Calculated properties

At the MACE-MPA-0 (machine-learned potential) level, MnB<sub>4</sub> (space group Pnnm) (under uniaxial strain of +1.5% in the [001] direction) shows a volume of 7 Å³/atom. When unstrained MnB4 (C2/m) is measured, the volume is 7.33 Å³/atom (diffraction).
According to vdW-DF-cx, Zr<sub>3</sub>SSe<sub>3</sub>Te<sub>2</sub> (space group P3m1) has a volume of 26 Å³/atom.
According to SevenNet-0 (machine-learned potential), TaGaO<sub>4</sub> (space group P-42<sub>1</sub>m) has a volume of 11 Å³/atom.
At the r2SCAN+D3(BJ) level, C<sub>28</sub>H<sub>24</sub>N<sub>2</sub>O<sub>4</sub>S<sub>4</sub> (space group P-1) shows a volume of 10 Å³/atom. In experiments on C28H24N2O4S4 (P-1), the volume is 10.78 Å³/atom (296 K, diffraction).
At the rev-vdW-DF2 level, MgCdSe<sub>2</sub> (space group Pmmn) shows a volume of 27 Å³/atom.
At the MACE-MPA-0+D3(BJ) (machine-learned potential) level, Ge<sub>3</sub>H<sub>10</sub>Cl<sub>2</sub>N<sub>2</sub>O<sub>4</sub> (space group P-1) shows a volume of 12 Å³/atom.
According to PET-OMAD-S+D3(BJ) (machine-learned potential), chlorothiazide (C<sub>7</sub>H<sub>6</sub>ClN<sub>3</sub>O<sub>4</sub>S<sub>2</sub>) (space group P1) ((001)-plane biaxial strain: +1%) has a volume of 11 Å³/atom. Experimentally, unstrained C7H6ClN3O4S2 (P1) has a volume of 11.34 Å³/atom (130 K, diffraction).
According to HSE06+D3, C<sub>6</sub>FI<sub>2</sub>N<sub>3</sub>O<sub>6</sub> (space group C2) (under uniaxial strain of -1% in the [001] direction) has a volume of 17 Å³/atom.
According to DFT (r2SCAN), In2Ga2B4AsP7 (space group P1) (P1 order with 26% unlike pairs) has a volume of 17 Å³/atom.
According to DFT (PBEsol), FeCoNi6 (space group Pmm2) has a volume of 10 Å³/atom.
According to hybrid DFT (HSE06), Ba<sub>3</sub>SiS (space group Imma) has a volume of 40 Å³/atom.
At the DFT (r2SCAN) level, In<sub>2</sub>GaN<sub>3</sub> (space group Amm2) shows a volume of 14 Å³/atom.
According to DFT (PBEsol), InIrTcTa (space group P4<sub>2</sub>/mmc) has a volume of 16 Å³/atom.
According to DFT (PBEsol), In<sub>4</sub>CdP<sub>4</sub>S (space group R3m) ((0001)-plane biaxial strain: -1%) has a volume of 25 Å³/atom.
According to SevenNet-l3i5 (machine-learned potential), HgCd<sub>3</sub>Te<sub>4</sub> (space group R3m) has a volume of 37 Å³/atom.
According to MACE-MPA-0 (machine-learned potential), Cd<sub>3</sub>Ir<sub>2</sub>Sc<sub>3</sub> (space group P-62m) has a volume of 20 Å³/atom.
According to DFT (PBEsol), Ag<sub>2</sub>CuAu<sub>9</sub> (space group Cmmm) has a volume of 17 Å³/atom.
According to PET-OMat-S (machine-learned potential), CuPdRh<sub>6</sub> (space group C2/m) has a volume of 14 Å³/atom.
According to SevenNet-0+D3(BJ) (machine-learned potential), HgZnCd<sub>4</sub>Te<sub>6</sub> (space group P1) has a volume of 34 Å³/atom.
At the LAK level, Ruddlesden-Popper SnSr<sub>2</sub>O<sub>4</sub> (space group I4/mmm) (3 GPa) shows a volume of 15 Å³/atom.
At the PET-OMAD-S (machine-learned potential) level, Cu<sub>3</sub>CdTi<sub>8</sub> (space group C2/m) (under uniaxial strain of +1.2% in the [001] direction) shows a volume of 16 Å³/atom.
At the MS2 level, NbWHfC<sub>3</sub> (space group P3m1) shows a volume of 11 Å³/atom.
According to vdW-DF3-opt2, ZrS (space group P4/nmm) ((110)-plane biaxial strain: -1.5%) has a volume of 17 Å³/atom. In the lab, unstrained ZrS (P4/nmm) shows a volume of 19.88 Å³/atom (diffraction).
According to hybrid DFT (HSE06), CsGeSbI<sub>6</sub> (space group P312) has a volume of 51 Å³/atom.
At the PBEsol+D3(BJ) level, Ga2Al4P3As3 (space group P3m1) shows a volume of 21 Å³/atom.
According to rev-vdW-DF2, As4Te5 (space group P21/m) has a volume of 32 Å³/atom.
According to DFT (PBEsol), Ga<sub>2</sub>Rh<sub>2</sub>YMg (space group P-3m1) has a volume of 17 Å³/atom.
According to SG4, AlZn<sub>2</sub>NaSe<sub>4</sub> (space group I-42m) has a volume of 24 Å³/atom.
According to PET-OMAD-S (machine-learned potential), hexagonal diamond Si has a volume of 20 Å³/atom. Experimentally, Si (Fd-3m) has a volume of 20.02 Å³/atom (298 K, diffraction).
At the DFT (PBEsol) level, YPt2Sn (space group P63/mmc) shows a volume of 20 Å³/atom.
According to DFT (r2SCAN), OsNb<sub>8</sub> (space group I4/mmm) has a volume of 17 Å³/atom.
At the HISS level, HgNi<sub>2</sub>AgSc<sub>4</sub> (space group R-3m) shows a volume of 18 Å³/atom.